DFT results

DFT-r2SCAN predicts that Y$_2$Sb [P4/nmm, tetragonal] has a volume of 28.3 Å^3/atom.
DFT-PBEsol gives HgLi$_2$Br$_4$ [I$\bar{4}$, tetragonal] a volume of 28.3 Å^3/atom.
DFT-PBEsol gives Au$_3$V [Pm$\bar{3}$m, cubic] (spins parallel) a volume of 16.6 Å^3/atom.
DFT-r2SCAN predicts that Ga$_2$Ir$_2$Fe$_2$AlZr [P$\bar{4}$m2, tetragonal] has a volume of 13.8 Å^3/atom.
rev-vdW-DF2 predicts that YPd2Tl3 [P6/mmm] has a volume of 23.4 Å^3/atom.
DFT-PBEsol gives TiZr8 [P6/mmm] a volume of 21.5 Å^3/atom.
DFT-PBEsol gives MnPd2Al [P4/mmm] (remark: not the ground state) a volume of 14.1 Å^3/atom.
SevenNet-0 (machine-learned potential) predicts that Ta$_2$PbK$_2$O$_7$ [I4/mmm, tetragonal] has a volume of 14.9 Å^3/atom.
r²SCAN+D3(BJ) predicts that CH$_4$N$_2$S (thiocarbamide) [P2$_1$/c, monoclinic] has a volume of 11.5 Å^3/atom. Experimentally, it has a volume of 11.88 Å³/atom (diffraction).
LDA+SOC predicts that Np (neptunium) [Im$\bar{3}$m, cubic] has a volume of 16.9 Å^3/atom. In the lab, Np (Pnma) shows a volume of 19.22 Å³/atom (diffraction).
DFT-r2SCAN gives Ta4Nb3W [P4/mmm] (+0.8% uniaxial strain along [100]) a volume of 17.8 Å^3/atom.
DFT-PBEsol predicts that TaNb2Co8Al [R3m] (no spin) has a volume of 12.0 Å^3/atom.
r²SCAN+D3(BJ)-ATM gives alpha2-trititanium aluminide (-2.4% biaxial strain in the (10-10) plane) a volume of 15.9 Å^3/atom. When unstrained Ti3Al (P63/mmc) is measured, the volume is 16.72 Å³/atom (300 K, diffraction).
DFT-HSE06 gives Mg$_4$CaSrO$_6$ [C2/m, monoclinic] (+1.5% biaxial strain in the (001) plane) a volume of 12.1 Å^3/atom.
DFT-PBEsol predicts that Ge$_7$S$_2$SeTe$_4$ [R3m, rhombohedral] has a volume of 23.5 Å^3/atom.
DFT-r2SCAN predicts that PbMgBa$_6$O$_2$ [Fm$\bar{3}$m, cubic] (-1% biaxial strain in the (001) plane) has a volume of 33.6 Å^3/atom.
DFT-r2SCAN predicts that Hg$_3$PbTe$_4$ [Amm2, orthorhombic] has a volume of 38.6 Å^3/atom.
rev-vdW-DF2 gives demicheleite-(Br) (BiSBr) [Pnma] (+2.4% biaxial strain in the (010) plane) a volume of 28.4 Å^3/atom. Experimentally, unstrained BiSBr (Pnma) has a volume of 26.00 Å³/atom (diffraction).
LC-ωPBE predicts that HgMg5Se4Te2 [P3m1] has a volume of 28.1 Å^3/atom.
MACE-MPA-0 (machine-learned potential) gives Ti$_3$HfC$_2$N$_2$ [Pmmm, orthorhombic] (-0.5% biaxial strain in the (001) plane) a volume of 10.4 Å^3/atom.
rigid-ion Morse (force field) gives beta-dialuminium titanium pentaoxide (+2.4% biaxial strain in the (001) plane) a volume of 10.5 Å^3/atom.
DFT-r2SCAN gives Ca4Ag4Bi3Sb [I4mm] a volume of 26.6 Å^3/atom.
GAM predicts that HfIr [P4/mmm] has a volume of 17.5 Å^3/atom.
DFT-PBEsol gives Sn$_2$PbCaO$_6$ [P4/mmm, tetragonal] a volume of 13.2 Å^3/atom.